Simulation summary

Crystal  Space group  Theory  Result  experiment
K2InNpCl6  #12  r2SCAN+rVV10  Np magnetic moment 3.68 μ_B  -
Sc2RhZn  #225  r2SCAN meta-GGA  absorptive part of the interband relative permittivity at 0.5 eV 67; absorptive part of the interband relative permittivity at 0.75 eV 42; absorptive part of the interband relative permittivity at 1 eV 22; absorptive part of the interband relative permittivity at 1.25 eV 9.3; absorptive part of the interband relative permittivity at 1.5 eV 5.7; absorptive part of the interband relative permittivity at 2 eV 6.8  -
DyPtGe  Pnma  r2SCAN meta-GGA  PDOS(E_F) of dysprosium 5d orbitals per eV per atom of Dy 0.47; PDOS(E_F) of platinum 5d orbitals per eV per atom of Pt 0.23; PDOS(E_F) of germanium 4s orbitals per eV per atom of Ge 0.026; PDOS(E_F) of germanium 4p orbitals per eV per atom of Ge 0.37  -
TlGdSeS  #160  r2SCAN+rVV10  Θ_CW -16 K  -
KCr3O8  #12  r2SCAN+U  elastic constant C44 20.5 GPa; elastic constant C55 13.3 GPa; elastic constant C66 26.5 GPa; elastic constant C15 -8.4 GPa; elastic constant C25 -4.7 GPa; elastic constant C35 -3.0 GPa  -
Ru2InGe  #123  r2SCAN meta-GGA  elastic constant C11 350 GPa; elastic constant C12 115 GPa; elastic constant C13 141 GPa; elastic constant C33 301 GPa; elastic constant C44 52.3 GPa; elastic constant C66 69.8 GPa  -
ordered SiTe1.5S0.5  #8  r2SCAN+rVV10 shifted to the HSE06 gap  calculated excess of the optical onset over the energy gap 0.69 eV; photon energy at which the direct absorption coefficient reaches 10 μm⁻¹ 2.68 eV; direct contribution to the absorption coefficient at 589 nm 1.2 per μm; ideal solar cell efficiency η (thickness L = 0.5 μm, direct absorption) 14.8 %  -
InSn2Sb  #122  r2SCAN+rVV10  mean Bader basin volume V_Bader of In 31.3 Å3; mean Bader basin volume V_Bader of Sn 34.9 Å3; mean Bader basin volume V_Bader of Sb 39.8 Å3  -
Y4N2SeS2  #12  r2SCAN meta-GGA  VB1–VB2 splitting 0.74 eV  -
Ca2CoB10  #55  r2SCAN meta-GGA  DOS at the Fermi level 0.047 per eV per atom  -
BiRhTe  #31  r2SCAN meta-GGA  width of the hyperbolic frequency range 0.04 eV; average interband contribution to Im(ε) in the 800–2500 nm range 16  -
Y4Ni4Bi3Sb5  #115  r2SCAN meta-GGA  average interband contribution to Im(ε) in the 800–2500 nm range 34  -
ZnGa4As4S  #160  r2SCAN meta-GGA  density-of-states mass of conduction electrons 0.078 m_0; N_c at room temperature 5.4e+17 cm⁻³; energy separation between the two lowest conduction bands 0.22 eV; m_h* 0.56 m_0; DOS effective mass m*_DOS (holes) 1.3 m_0; effective density of states in the valence band at room temperature 3.5e+19 cm⁻³  -
Ba2MnP2  #72  HSE06 hybrid DFT  calculated direct gap E_g^dir 1.26 eV  -
Mg5AgIn4  #123  r2SCAN meta-GGA  PDOS(E_F) of silver 4d orbitals per eV per atom of Ag 0.028; PDOS(E_F) of indium 5s orbitals per eV per atom of In 0.12; PDOS(E_F) of indium 5p orbitals per eV per atom of In 0.45  -
Li3AgHg  #15  r2SCAN meta-GGA  zz component of the Ag electric-field-gradient tensor in its principal axis system 2.91 ×10²¹ V/m²; η of the EFG at Ag 0.32  -
SnSb2Te4  #166  r2SCAN+rVV10  bulk modulus B_0 33 GPa  bulk modulus 31.6 GPa (300 K, high-pressure powder XRD)
AlRuIrO6  P-31c  r2SCAN meta-GGA  magnitude of e²qQ/h at the Ru site 36.5 MHz; position of the highest-frequency peak in the ruthenium NQR spectrum 10.9 MHz; zz component of the O electric-field-gradient tensor in its principal axis system 7.54 ×10²¹ V/m²; η of the EFG at O 0.58; magnitude of e²qQ/h at the O site 4.66 MHz; position of the highest-frequency peak in the oxygen NQR spectrum 1.32 MHz  -
NiTa2O6  P321  r2SCAN+U  Ni 3d PDOS per atom integrated over occupied states 8.2; VBM-referenced center of mass of the occupied Ni 3d partial DOS -2.50 eV; Ta 5d PDOS per atom integrated over occupied states 2.3; VBM-referenced center of mass of the occupied Ta 5d partial DOS -4.27 eV; O 2p PDOS per atom integrated over occupied states 5.0; VBM-referenced center of mass of the occupied O 2p partial DOS -3.00 eV  -
InSiTe3  #12  r2SCAN+rVV10  DOS effective mass m*_DOS (holes) 1.1 m_0; effective density of states in the valence band at room temperature 3e+19 cm⁻³; VB1–VB2 splitting 0.04 eV  -
CaMnFeP2  #119  r2SCAN meta-GGA  avg. spin mag. moment per Mn (own + induced) 3.42 μ_B; avg. spin mag. moment per Fe (own + induced) 2.44 μ_B  -
C5H9Cl5MoNO2  #4  r2SCAN+rVV10  bulk modulus B_0 14 GPa  -
C15H13N3  #4  r2SCAN+rVV10 shifted to the HSE06 gap  photon energy at which the direct absorption coefficient reaches 1 μm⁻¹ 4.62 eV; calculated excess of the optical onset over the energy gap 0.09 eV; photon energy at which the direct absorption coefficient reaches 10 μm⁻¹ 4.66 eV; direct contribution to the absorption coefficient at 589 nm 0.00 per μm; ideal solar cell efficiency η (thickness L = 0.5 μm, direct absorption) 0.0 %  -
Mn2MoGa  #123  r2SCAN meta-GGA  magnitude of e²qQ/h at the Mo site 3.03 MHz; position of the highest-frequency peak in the molybdenum NQR spectrum 0.910 MHz; zz component of the Ga electric-field-gradient tensor in its principal axis system -6.76 ×10²¹ V/m²; η of the EFG at Ga 0.00; magnitude of e²qQ/h at the Ga site 27.9 MHz; position of the highest-frequency peak in the gallium NQR spectrum 14.0 MHz  -